crystal  symmetry  system  functional  remark  result  measured
ilmenite NiTiO3  -  palladium-for-nickel substitution, 1 in every 8 substituted  LDA+U  not the ground state  largest atomic spin magnetic moment 1.714 μB  -
Li6CuB4O10  P1  -  PBEsol+SOC  -  largest atomic spin magnetic moment 0.585 μB; maximum absolute site-resolved orbital moment m_orb 0.030 μB  -
Ca4IrO6  R-3c  -  DFT (LDA)  -  largest atomic spin magnetic moment 0.545 μB  ordered moment = 0.42 μB (for Ir, taking the moments' arrangement from a calculation, at 4 K, by neutron diffraction, on a powder)
CeTeCl  P4/nmm  -  PBEsol+SOC  doubtful: the run may have ended in a false, metastable or unconverged electronic or spin state  largest atomic spin magnetic moment 0.886 μB; maximum absolute site-resolved orbital moment m_orb 1.084 μB  -
Fr3IrF6  Fm-3m  neutral fluorine-site vacancy, 30 atoms/cell  EV93  doubtful: differences from other cells or methods may come from unequal k-meshes, smearings or other settings  largest atomic spin magnetic moment 0.705 μB  -
CsSnGaF6  P1  neutral F interstitial, 27-atom cell  DFT-PBEsol  doubtful: differences from other cells or methods may come from unequal k-meshes, smearings or other settings  largest atomic spin magnetic moment 0.197 μB  -
Pb2ZnReO6  I4/m  -  DFT-HSE06  -  largest atomic spin magnetic moment 0.918 μB  -
TlFeSe2  C2/m  (100) surface, 5.1 Å film  DFT-HSE06  -  largest atomic spin magnetic moment 2.809 μB  -
LiRuBi2O6  R3  -  SCAN+rVV10  not the ground state  largest atomic spin magnetic moment 1.933 μB  -
Rh2O3(II)-type Fe2O3  -  -  r2SCAN+rVV10  -  largest atomic spin magnetic moment 4.075 μB  Fe2O3 (α, corundum, R-3c): ordered moment = 5 μB (for Fe)
Rb2VF2Cl4  C2/m  (110) surface, 22.4 Å slab  LDA+U  -  largest atomic spin magnetic moment 1.015 μB  -
Rb4IrO4  I4/m  -  DFT (LDA)  not the ground state  largest atomic spin magnetic moment 1.529 μB  -